Calculated properties

r²SCAN run on AsFe6Mn (I4/mmm) finished: maximum atomic magnetic moment μ_max = 2.99 μB, magnetic polarization J = 2.21 T, Fermi-level spin polarization magnitude = 4 %, energetic preference for ferromagnetism over the lowest-lying alternative ordering = 27.9 meV per magnetic atom
r²SCAN run on barium aluminum borate difluoride (BaAl(BO3)F2) (P-62c) finished: calculated minimum vertical gap between the valence and conduction bands = 7.34 eV [experiment: optical gap = 7.52 eV (UV absorption edge)]
r²SCAN+rVV10 run on O6PbPd2 (P-31m) finished: formation energy from the elements = -0.7 eV/atom
r²SCAN run on zinc blende manganous oxide finished: calculated minimum vertical gap between the valence and conduction bands = 0.67 eV
r²SCAN run on LuNi2SnY (Pmmn) finished: formation energy from the elements = -0.6 eV/atom
HSE run on AsRh3Sb2Ti3 (Imm2) finished: calculated minimum vertical gap between the valence and conduction bands = 1.66 eV
GGA-PBE run on CaNi2Si2 (I4/mmm) finished: formation energy from the elements = -0.6 eV/atom
rev-vdW-DF2 run on TlLu2AsSe2 (P-3m1) finished: formation energy from the elements = -1.4 eV/atom
r²SCAN+rVV10 run on Y2Te3 (Pnma) finished: net magnetic moment μ = 0.0 μ_B/atom
r²SCAN run on B6SrV2 (Immm) finished: ρ = 4.70 g/cm^3, decomposition energy ΔEd (compound minus competing phases) = 111 meV atom⁻¹, cohesive energy = 5.94 eV/atom, total DOS at the Fermi energy = 0.36 per eV per atom
GGA-PBE run on LaPdSi3 (I4mm) finished: calculated band gap Eg = 0.0 eV [experiment: band gap = 0 eV (BaNiSn3 type, a metal, no gap)]
PBE0 run on cubic calcium zirconium hexafluoride (Fm-3m) finished: calculated band gap Eg = 10.1 eV
r²SCAN run on caesium silver antimony iodide double perovskite, no spin finished: formation energy from the elements = -1.0 eV/atom
r²SCAN run on BaH8Ru (I-4m2) finished: ρ = 3.92 g/cm^3, decomposition energy ΔEd (compound minus competing phases) = -27 meV atom⁻¹, cohesive energy = 3.03 eV/atom
r²SCAN run on F6MgNb (Fm-3m) finished: net magnetic moment μ = 0.0 μ_B/atom
r²SCAN+rVV10 run on MnInO3 (Pnma) finished: degree of spin polarisation of a current flowing in the best direction = 0.0 %, maximum altermagnetic spin splitting = 0.00 eV, average altermagnetic spin splitting = 0.000 eV, energy of the lowest non-altermagnetic order relative to the lowest altermagnetic order = -60.2 meV per magnetic atom
rev-vdW-DF2 run on ISTl3 (P4/nmm) finished: volume per atom = 36 Å³/atom
r²SCAN run on EuGeZn (P63/mmc) finished: maximum atomic magnetic moment μ_max = 6.82 μB, magnetic polarization J = 1.20 T, Fermi-level spin polarization magnitude = 94 %, energetic preference for ferromagnetism over the lowest-lying alternative ordering = 18 meV per magnetic atom [experiment: saturation moment per atom = 2.333 μB (hexagonal ZrBeSi-type, single crystal, in a saturating field, 1.8 K, SQUID magnetometry)]
r²SCAN run on alpha-PbO2-type GeO2 (Pbcn) finished: ρ = 6.35 g/cm^3, decomposition energy ΔEd (compound minus competing phases) = 36 meV atom⁻¹, cohesive energy = 4.97 eV/atom [experiment: GeO2 (phase not stated): density = 4.28 g/cm³; GeO2 (tetragonal, P42/mnm): cohesive energy = 4.9919 eV per atom (0 K)]
r²SCAN run on KAuTe (R32) finished: volume per atom = 34 Å³/atom [experiment: KAuTe (P63/mmc): volume = 30.36 Å³/atom (diffraction)]
GGA-PBE run on pyrite-type platinum diarsenide finished: net magnetic moment μ = 0.0 μ_B/atom
r²SCAN+rVV10 run on VBr4 (Cmmm) finished: formation energy from the elements = -0.9 eV/atom
the learned potential PET-OMat, at its own relaxed structure and not DFT's run on Li9Sm3Tl4 (C2) finished: volume after relaxation with a machine learning potential = 21.81 Å³/atom, formation energy from a machine learning potential at its own optimized geometries = -0.221 eV/atom, machine-learned force field energy above the hull of competing phases at MLFF-optimised geometries = 35 meV atom⁻¹
r²SCAN run on Li4TiS4 (I-4) finished: calculated minimum vertical gap between the valence and conduction bands = 2.90 eV